At the SOGGA level, gallium carbide (Ga4C3) (space group #166) (remark: doubtful: the gap is so narrow that the bands may be inverted) shows an effective mass of electrons of 0.21 m_e.

At the GGA-PBEsol level, ScPt2Ga7 (space group I4/mmm) (-1.2% biaxial strain in the (110) plane) shows a volume per atom of 17 Å3/atom.

According to OFR2, U3O8 (space group Cmmm) (started as Cmmm) has a maximum local spin moment of 0.762 μ_B.

At the GGA-PBEsol level, Ca3O6S (space group #148) (with the lattice vectors of Ca3SeO6) shows a bulk modulus K of 85 GPa.

According to GGA-PBEsol, NbRu5PtAl5 (space group I-4m2) has a C33 of 380.3 GPa, a C44 of 117.4 GPa, an isotropic Poisson ratio (VRH) of 0.277, a longitudinal wave speed c_L in a polycrystal of 6.418 km/s, a polycrystalline transverse sound velocity of 3.567 km/s and a θ_D^el of 494.6 K.

At the DFT-LDA level, tantalum niobium rhenium sulfide (TaNb2ReS8) (space group #187) shows a calculated bandgap energy of 0.0 eV.

According to DFT-LDA, C11H15AuCl2N2O2 (space group P1) (remark: doubtful: it includes the strain energy of another functional's geometry) has a formation enthalpy of -0.3 eV/atom.

At the r2SCAN meta-GGA level, antifluorite potassium oxide (space group #225) shows a lattice constant a of 6.364 Å, a density of 2.428 g/cm3 and an average nearest-neighbor distance ⟨d_NN⟩ of 2.756 Å. Measurements on K2O (Fm-3m) find a = 6.449 Å (antifluorite) and a density of 2.32 g/cm³ (cubic, 293 K, listed as specific gravity).

At the SevenNet-l3i5 (machine-learned potential) level, Sc6O (space group P-31m) (-2.4% biaxial strain in the (0001) plane) shows an E(ε) − E(0) of 13.57 meV atom⁻¹ and an average in-plane stress (σ_xx + σ_yy)/2 (tensile > 0) of -4.231 GPa.

According to rev-vdW-DF2, tantalum palladium telluride (TaPdTe4) (space group #8) (under biaxial strain of -0.5% in the (100) plane) has a calculated bandgap energy of 0.0 eV.

According to HSE06 hybrid DFT, CSn4 (space group I41/amd) has a volume per atom of 26 Å3/atom.

According to DFT-LDA, calcium molybdenum oxide (Ca3MoO6) (space group #12) (remark: doubtful: it includes the strain energy of another functional's geometry) has a formation enthalpy of -3.2 eV/atom.

At the GGA-PBEsol level, sodium lutetium selenide (NaLuSe2) (space group #166) (with the lattice vectors of NaGdSe2) shows a bulk modulus K of 33 GPa.

According to PET-MAD-S 1.6 (machine-learned potential), lanthanum yttrium antimonide (La5YSb6) (space group #12) has a bulk modulus K of 49 GPa.

At the GGA-PBEsol level, thallium ytterbium bromide (TlYbBr3) (space group #221) shows an effective mass of electrons of 0.43 m_e.

At the r2SCAN meta-GGA level, intermetallic Zr2Co2Sn (space group #127) (under uniaxial strain of +3% in the [001] direction, other dimensions fixed) shows an average nearest-neighbor distance ⟨d_NN⟩ of 2.664 Å, a minimum distance from Zr to its nearest neighbors of 2.669 Å and a d_max from Zr to its first coordination shell of 2.720 Å.

At the GGA-PBEsol level, Cd4SeTe3 (space group #215) (under biaxial strain of -1.6% in the (001) plane) shows a volume per atom of 32 Å3/atom.

At the SCAN+rVV10 level, C18H4Cl4As4S4 (space group #2) (P = 0.5 GPa) shows a volume per atom of 15 Å3/atom.

According to WC, La2N2Ni2SiSn (space group #99) has a formation enthalpy of -1.0 eV/atom.

At the r2SCAN meta-GGA level, intermetallic CoNi3 (space group #129) shows a total magnetic moment per atom of 1.0 Bohr magnetons per atom. Experiment gives CoNi3 (alloy, Fm-3m) a saturation moment per atom of 0.9625 μB (magnetic induction).

At the HSE06 hybrid DFT level, intermetallic Sr4Al5La (space group #123) shows a density of states N(E) averaged over approximately E_F ± 0.2 eV of 0.456 states/eV per atom.

At the CHGNet 0.3.0 (machine-learned potential) level, HIMnO (space group #26) (under biaxial strain of -1% in the (010) plane) shows an E(ε) − E(0) of 0.402 meV atom⁻¹ and an average in-plane stress (σ_xx + σ_yy)/2 (tensile > 0) of -0.318 GPa.

At the WC level, magnesium tantalum nitride (Mg2TaN3) (space group #64) shows an effective mass of electrons of 0.38 m_e.

At the r2SCAN meta-GGA level, nickel niobate (space group #136) shows a volume per atom of 11 Å3/atom. Measurements on NiNb2O6 (Pbcn) find a volume of 11.09 Å³/atom (diffraction).